When Tb(SO4)F·H2O (space group P2_1/c) is calculated with r2SCAN (remark: 4f levels left out), the gap slope with pressure is 56.2 meV/GPa, the calculated gap slope with log volume is -3.52 eV, the calculated least direct gap slope with log volume is -3.52 eV and the hydrostatic bulk modulus is 62.7 GPa.

We ran r2SCAN on GaCu2F6 (space group Pnnm) and found that its gap slope with pressure is -7.9 meV/GPa, its calculated gap slope with log volume is 0.31 eV, its calculated least direct gap slope with log volume is 0.49 eV, its log moment slope with log volume is 0.05 and its hydrostatic bulk modulus is 39.7 GPa.

When lead chloroplatinate (space group R-3m) is calculated with r²SCAN+rVV10, the gap slope with pressure is 29.5 meV/GPa, the calculated gap slope with log volume is -0.26 eV, the calculated least direct gap slope with log volume is -1.61 eV and the hydrostatic bulk modulus is 8.9 GPa.

We ran r2SCAN on Mg3PN (space group P4/mbm) and found that its gap slope with pressure is -2.4 meV/GPa, its calculated gap slope with log volume is 0.24 eV, its calculated least direct gap slope with log volume is 0.24 eV and its hydrostatic bulk modulus is 98.8 GPa.

We ran r²SCAN+rVV10 on tantalum(V) fluoride (space group C2/m) and found that its gap slope with pressure is -24.1 meV/GPa, its calculated gap slope with log volume is 0.47 eV, its calculated least direct gap slope with log volume is 0.79 eV and its hydrostatic bulk modulus is 19.5 GPa.

When DMACuCl3 (space group P-1) is calculated with r²SCAN+rVV10, the gap slope with pressure is -21.8 meV/GPa, the calculated gap slope with log volume is 0.31 eV, the calculated least direct gap slope with log volume is -0.03 eV, the log moment slope with log volume is 0.02 and the hydrostatic bulk modulus is 14.0 GPa.

We ran r²SCAN+rVV10 on triniobium octabromide (space group R-3m) and found that its gap slope with pressure is -19.7 meV/GPa, its calculated gap slope with log volume is 0.53 eV, its calculated least direct gap slope with log volume is 0.91 eV, its log moment slope with log volume is 1.31 and its hydrostatic bulk modulus is 26.8 GPa.

When Ga2Ge2O7 (space group P2_1/c) is calculated with r2SCAN, the gap slope with pressure is 42.6 meV/GPa, the calculated gap slope with log volume is -4.78 eV, the calculated least direct gap slope with log volume is -4.67 eV and the hydrostatic bulk modulus is 112 GPa.

We ran r²SCAN+rVV10 on Hg2Tl5I4Br5 (space group I4/mcm) and found that its gap slope with pressure is -147 meV/GPa, its calculated gap slope with log volume is 3.02 eV, its calculated least direct gap slope with log volume is 3.28 eV and its hydrostatic bulk modulus is 20.6 GPa.

When AlNi2Hf2Sb (space group I-42d) is calculated with r2SCAN, the gap slope with pressure is 7.3 meV/GPa, the calculated gap slope with log volume is -1.02 eV, the calculated least direct gap slope with log volume is -1.21 eV and the hydrostatic bulk modulus is 139 GPa.

When TaCoSr2O6 (space group Fm-3m) is calculated with r²SCAN+U, the gap slope with pressure is 19.8 meV/GPa, the calculated gap slope with log volume is -3.77 eV and the hydrostatic bulk modulus is 191 GPa.

When zinc fluorotitanate (space group R-3) is calculated with r2SCAN, the gap slope with pressure is -87.2 meV/GPa, the calculated gap slope with log volume is 1.39 eV, the calculated least direct gap slope with log volume is 0.84 eV and the hydrostatic bulk modulus is 15.9 GPa.

When InKRb2F6 (space group Fm-3m) is calculated with r2SCAN, the gap slope with pressure is 71.3 meV/GPa, the calculated gap slope with log volume is -2.75 eV, the calculated least direct gap slope with log volume is -4.50 eV and the hydrostatic bulk modulus is 38.7 GPa.

When SnTiO3 (space group I4/m) is calculated with r²SCAN+rVV10, the gap slope with pressure is -94.6 meV/GPa, the calculated gap slope with log volume is 5.60 eV, the calculated least direct gap slope with log volume is 5.60 eV and the hydrostatic bulk modulus is 59.2 GPa. As measured, SnTiO3 (R-3) has a bulk modulus of 23 GPa (synchrotron powder diffraction in a diamond anvil cell to 19 GPa).

We ran r²SCAN+U on MgCrO5P (space group C2/c) and found that its gap slope with pressure is 23.2 meV/GPa, its calculated gap slope with log volume is -3.16 eV, its calculated least direct gap slope with log volume is -3.35 eV, its log moment slope with log volume is 0.15 and its hydrostatic bulk modulus is 136 GPa.

We ran r²SCAN+rVV10 on C12H24B2F8Na5NdO21 (space group R32) (remark: 4f levels left out) and found that its gap slope with pressure is -32.9 meV/GPa, its calculated gap slope with log volume is 0.68 eV, its calculated least direct gap slope with log volume is 0.69 eV and its hydrostatic bulk modulus is 20.8 GPa.

When Mn2SrAs2 (space group I4/mmm) is calculated with r2SCAN, the gap slope with pressure is -46.1 meV/GPa, the calculated gap slope with log volume is 2.34 eV, the calculated least direct gap slope with log volume is 1.56 eV, the log moment slope with log volume is 0.35 and the hydrostatic bulk modulus is 50.7 GPa.

When HgRb2F4 (space group I4/mmm) is calculated with r2SCAN, the gap slope with pressure is -75.3 meV/GPa, the calculated gap slope with log volume is 2.85 eV, the calculated least direct gap slope with log volume is -1.05 eV and the hydrostatic bulk modulus is 37.8 GPa.

We ran r²SCAN+U on VAlO3 (space group P1) and found that its gap slope with pressure is -10.2 meV/GPa, its calculated gap slope with log volume is 1.69 eV, its calculated least direct gap slope with log volume is 1.70 eV, its log moment slope with log volume is 0.22 and its hydrostatic bulk modulus is 167 GPa.

When Ba2ZnP2 (space group Cmc21) is calculated with r²SCAN+rVV10, the gap slope with pressure is -2.9 meV/GPa, the calculated gap slope with log volume is 0.11 eV, the calculated least direct gap slope with log volume is -1.13 eV and the hydrostatic bulk modulus is 39.1 GPa.

When AgTe (space group Pnma) is calculated with r²SCAN+rVV10, the gap slope with pressure is -18.0 meV/GPa, the calculated gap slope with log volume is 0.67 eV, the calculated least direct gap slope with log volume is -0.38 eV and the hydrostatic bulk modulus is 37.2 GPa.

When CrCoCu2O4 (space group P-3m1) is calculated with r²SCAN+U, the gap slope with pressure is 10.9 meV/GPa, the calculated gap slope with log volume is -1.89 eV, the calculated least direct gap slope with log volume is -2.07 eV, the log moment slope with log volume is 0.35 and the hydrostatic bulk modulus is 173 GPa.

We ran r2SCAN on BaSrHfZrO6 (space group F-43m) and found that its gap slope with pressure is 14.8 meV/GPa, its calculated gap slope with log volume is -2.50 eV, its calculated least direct gap slope with log volume is -2.50 eV and its hydrostatic bulk modulus is 169 GPa.

When C5H5BF3NO (space group P-1) is calculated with r²SCAN+rVV10, the gap slope with pressure is -123 meV/GPa, the calculated gap slope with log volume is 1.70 eV, the calculated least direct gap slope with log volume is 1.39 eV and the hydrostatic bulk modulus is 13.8 GPa.

We ran r2SCAN on CaTl2O4 (space group Cmcm) and found that its gap slope with pressure is 20.2 meV/GPa, its calculated gap slope with log volume is -2.59 eV, its calculated least direct gap slope with log volume is -2.82 eV and its hydrostatic bulk modulus is 128 GPa.

We ran r²SCAN+rVV10 on cadmium(II) selenide (space group P4_2/mnm) and found that its gap slope with pressure is 32.9 meV/GPa, its calculated gap slope with log volume is -1.55 eV, its calculated least direct gap slope with log volume is -1.55 eV and its hydrostatic bulk modulus is 47.0 GPa. In experiments on CdSe (P63mc), the pressure slope of the gap is 50 meV/GPa (direct gap). In experiments on CdSe (wurtzite, P63mc), the bulk modulus is 53 GPa.

When Ba2LuBiO6 (space group R-3) is calculated with r2SCAN, the gap slope with pressure is 47.3 meV/GPa, the calculated gap slope with log volume is -6.26 eV and the hydrostatic bulk modulus is 132 GPa.

We ran r2SCAN on calcium squarate (space group I4_1/amd) and found that its gap slope with pressure is -21.5 meV/GPa, its calculated gap slope with log volume is 1.40 eV, its calculated least direct gap slope with log volume is 1.30 eV and its hydrostatic bulk modulus is 65.0 GPa.

When RuBiCaO6 (space group P-31c) is calculated with r2SCAN, the gap slope with pressure is -5.7 meV/GPa, the calculated gap slope with log volume is 0.50 eV, the calculated least direct gap slope with log volume is 0.37 eV, the log moment slope with log volume is 0.11 and the hydrostatic bulk modulus is 87.4 GPa.

When C4H6O3 (space group P2_1/c) is calculated with r²SCAN+rVV10, the gap slope with pressure is -102 meV/GPa, the calculated gap slope with log volume is 1.38 eV, the calculated least direct gap slope with log volume is 1.49 eV and the hydrostatic bulk modulus is 13.6 GPa.

When C2H10N2Nd2O16S4 (space group P-1) is calculated with r²SCAN+rVV10 (remark: 4f levels left out), the gap slope with pressure is 37.3 meV/GPa, the calculated gap slope with log volume is -1.72 eV, the calculated least direct gap slope with log volume is -2.07 eV and the hydrostatic bulk modulus is 46.1 GPa.

We ran r2SCAN on MgZrO3 (space group R3c) and found that its gap slope with pressure is 8.5 meV/GPa, its calculated gap slope with log volume is -1.35 eV, its calculated least direct gap slope with log volume is -1.31 eV and its hydrostatic bulk modulus is 160 GPa.